Computed values

Crystal & Symmetry & Case & experimental value & Method & Remark & Result \\
\hline
Ti2NbVO8 & P2/m & - & - & AM05 & - & magnetic moment 0.17 Bohr magnetons per atom \\
MnPt2Co3 & C2/m, #12 & - & - & PET-OMat-S (machine-learned potential) & - & V/N 12.0 Å³/atom \\
C3H2F6O4S2 & P2_1, #4 & at 4 GPa & - & rVV10 & doubtful: two programs disagree under rVV10 & CBM effective mass 3.51 m_0 \\
HfTiSSe3 & Pm, #6 & +1.5% shear strain between [010] and [100] & - & OFR2 & - & DOS near EF (about ±0.2 eV) 0.080 states/eV per atom \\
Zr2N & I4_1/amd, #141 & - & - & PBEsol+SOC & - & ΔHf -1.38 eV atom⁻¹ \\
KNaMnH6 & P4/nmm, #129 & - & - & HSE06 & doubtful: it includes the strain energy of another functional's geometry & energy relative to the F-43m ordering -9.365 meV/atom \\
B1 PbTe & - & +2.4% shear strain between [110] and [001] & - & rSCAN & - & E(ε) − E(0) 0.977 meV/atom; shear stress σs 0.375 GPa \\
NiTa2Br12 & P-1 & - & - & PBEsol+SOC & - & magnetic moment 0.13 Bohr magnetons per atom \\
BaSb3 & P21/c & -1.2% biaxial strain in the (001) plane & - & PBEsol & - & E(ε) − E(0) 1.415 meV/atom; direction-averaged in-plane stress σip (positive for tension) -0.537 GPa \\
VMo3B4 & Pm, #6 & - & - & r²SCAN & - & DOS near EF (about ±0.4 eV) 0.476 states/eV per atom \\
ZrTe & P63mc & - & - & HSE06 & doubtful: the gap is so narrow that the bands may be crossed or inverted & calculated lowest direct band-gap energy E_dir 0.366 eV \\
Al6N2P3As & P3m1, #156 & at 8 GPa & - & MACE-MPA-0+D3(BJ) (machine-learned potential) & - & V/N 15.8 Å³/atom \\
Ba2BiTaO6 & R-3 & +1.2% shear strain between [1-100] and [0001] & Ba2BiTaO6 (R-3): band gap = 3.2 eV (film, 40 nm, optical absorption) & LDA & - & calculated lowest direct band-gap energy E_dir 2.532 eV \\
CaZn3In & I4mm, #107 & +2% biaxial strain in the (100) plane & - & r2SCAN-L & - & DOS near EF (about ±0.2 eV) 0.436 states/eV per atom \\
Y3Fe3Sn & Cmcm, #63 & - & - & PBEsol & - & magnetic moment 0.20 Bohr magnetons per atom \\
Nb2Ni & Cmmm, #65 & Cmmm order & - & SevenNet-l3i5 (machine-learned potential) & doubtful: it relaxed to a cell whose proportions differ from the given one's by over 8% & frequency of the highest optical mode at Γ in the computed cell 220.3 cm^-1 \\